Simulation summary

Task: estimate the r²SCAN0 result for Sr₆HfO₈ (#225).
Answer: static dielectric constant ε0 12.2

Task: estimate the HSE06 result for orthorhombic praseodymium scandate.
Answer: static dielectric constant ε0 23.3
As measured, PrScO3 (Pnma) has a static permittivity of 29 (film, along b, microwave microscopy).

Task: estimate the r²SCAN+rVV10, with PBEsol's ε∞ result for GdBiTe₃ (#160).
Answer: static dielectric constant ε0 33.4

Q: What does r2SCAN give for ZnSb₂O₄ (zinc antimonite) (#135)?
A: The static dielectric constant ε0 is 10.8.

Task: estimate the r2SCAN result for Ga₂Si₂O₇ (#14).
Answer: static dielectric constant ε0 8.1

Q: What does r2SCAN give for monoclinic Li2SnO3 (C2/c)?
A: The static dielectric constant ε0 is 19.3.

Q: What does r2SCAN give for SrLa₃MgAlO₈ (#38)?
A: The static dielectric constant ε0 is 33.8.

Q: What does B3LYP give for LaAgO₂ (#166)?
A: The static dielectric constant ε0 is 11.5.

Task: estimate the HSE06 result for β-Ga2O3 (C2/m).
Answer: static dielectric constant ε0 10.8
In experiments on it, the static permittivity is 10 (approximate).

Q: What does r2SCAN give for BiAuO₂ (#11)?
A: The static dielectric constant ε0 is 26.8.

Task: estimate the r²SCAN+rVV10 result for stibioclaudetite (SbAsO₃).
Answer: static dielectric constant ε0 9.4

Task: estimate the r²SCAN+rVV10 result for HfMo2O8 (C2/m).
Answer: static dielectric constant ε0 15.3

Q: What does HSE06 give for SrV₂O₆ (strontium metavanadate) (#62)?
A: The static dielectric constant ε0 is 14.8.

Task: estimate the r²SCAN+rVV10 result for Ge₃Sb₂O₉ (#176).
Answer: static dielectric constant ε0 8.3

Q: What does r²SCAN, with HSE06's ε∞ give for BaNd₂NiO₅ (#71)?
A: The static dielectric constant ε0 is 35.1.

Q: What does r2SCAN give for scheelite scandium vanadate?
A: The static dielectric constant ε0 is 21.8.